Simulation summary

We ran rev-vdW-DF2 on Rb2TaSCl5 [I4mm] and found that its cell volume per atom is 28 Å³ per atom. We ran BEEF-vdW on 3R-GaSe (+0.8% uniaxial deformation along [11-20]) and found that its cell volume per atom is 27 Å³ per atom. In the lab, unstrained GaSe (P63/mmc) shows a volume of 24.24 Å³/atom (diffraction). We ran SevenNet-0 (machine-learned potential) on monoclinic ordered Pb2HgSeTe0.5S1.5 [C2, No. 5] (remark: doubtful: it relaxed to a cell whose proportions differ from the given one's by over 8%) and found that its cell volume per atom is 30 Å³ per atom. We ran GGA-PBEsol on orthorhombic ORb [Cmce, No. 64] and found that its cell volume per atom is 22 Å³ per atom. We ran rev-vdW-DF2 on trigonal PtS4Sn [P3m1, No. 156] (1/1 superlattice) and found that its cell volume per atom is 21 Å³ per atom. When BaPdCuGa [R3m] is calculated with LDA, the cell volume per atom is 22 Å³ per atom. When monoclinic ordered KAuSe0.25S0.75 [Pm, No. 6] is calculated with r2SCAN+SOC, the cell volume per atom is 32 Å³ per atom. When Cd4Hg2STe5 [P3m1] is calculated with HSE, the cell volume per atom is 34 Å³ per atom. We ran r²SCAN on tetragonal MgRh2W [P4/mmm, No. 123] and found that its cell volume per atom is 15 Å³ per atom. We ran HSE on monoclinic AuBa2In3 [Cm, No. 8] and found that its cell volume per atom is 31 Å³ per atom. When Sn2Ge3S2Se3 [R3m] (-1.5% uniaxial strain along [0001]) is calculated with HSEsol, the cell volume per atom is 23 Å³ per atom. When WRu3Al2 [P4/mmm] (-2% biaxial strain in the (100) plane) is calculated with HISS, the cell volume per atom is 13 Å³ per atom. We ran r2SCAN+rVV10 on CaWO4 [I41/a] and found that its cell volume per atom is 13 Å³ per atom. Measurements on it find a volume of 13.04 Å³/atom (298 K, diffraction). When monoclinic ordered PbS0.6Se0.4 [C2/m, No. 12] is calculated with r2SCAN+rVV10, the cell volume per atom is 27 Å³ per atom. We ran mBEEF on frohbergite (FeTe2) (under 1.5 GPa) and found that its cell volume per atom is 20 Å³ per atom. Measurements on FeTe2 (Pnnm) at ambient pressure find a volume of 21.44 Å³/atom (diffraction). When EuRuIrGe2 [F222] is calculated with MACE-MPA-0 (machine-learned potential), the cell volume per atom is 19 Å³ per atom. We ran LDA on tetragonal Ir2ScZr [P4/mmm, No. 123] and found that its cell volume per atom is 16 Å³ per atom. We ran EAM (force field) on orthorhombic Al3Ni5 [Cmmm, No. 65] ((100) in-plane biaxial strain of +1%) and found that its cell volume per atom is 11 Å³ per atom. When rhombohedral ordered HgS0.4Se0.2Te0.4 [R3m, No. 160] is calculated with Stillinger-Weber (force field), the cell volume per atom is 29 Å³ per atom. We ran SevenNet-l3i5 (machine-learned potential) on CaMn2P2 [P-3m1] and found that its cell volume per atom is 17 Å³ per atom. We ran PET-OMAD-S (machine-learned potential) on cubic Ag3Pd [Pm-3m, No. 221] and found that its cell volume per atom is 16 Å³ per atom. When monoclinic Ba2PtSr3 [C2/m, No. 12] is calculated with PET-OMAD-S (machine-learned potential), the cell volume per atom is 47 Å³ per atom. We ran MS-PBEl on orthorhombic K2Li2Se4Ti [C222, No. 21] and found that its cell volume per atom is 29 Å³ per atom. We ran AM05 on tetragonal CoTi5 [P4/mmm, No. 123] and found that its cell volume per atom is 15 Å³ per atom. When rhombohedral BGa2InSb4 [R3m, No. 160] is calculated with LDA, the cell volume per atom is 27 Å³ per atom. We ran HSE on orthorhombic Mg2NiSc2 [Fmmm, No. 69] and found that its cell volume per atom is 20 Å³ per atom. We ran HSE on orthorhombic Cu3Ni3Sn2 [Fmmm, No. 69] ((100) in-plane biaxial strain of -3%) and found that its cell volume per atom is 13 Å³ per atom. We ran HSE on trigonal IrKTe2 [P-3m1, No. 164] and found that its cell volume per atom is 28 Å³ per atom. We ran HSEsol on rhombohedral Br2CsI [R-3m, No. 166] and found that its cell volume per atom is 39 Å³ per atom. We ran rev-vdW-DF2 on trigonal GeP [P-3m1, No. 164] and found that its cell volume per atom is 20 Å³ per atom. In experiments on GeP (C2/m), the volume is 20.75 Å³/atom (90 K, diffraction). When MgBeGe2P4 [I-4] is calculated with HSE, the cell volume per atom is 20 Å³ per atom. When rhombohedral CaNa4Sb2 [R-3m, No. 166] is calculated with MS-PBEl, the cell volume per atom is 30 Å³ per atom.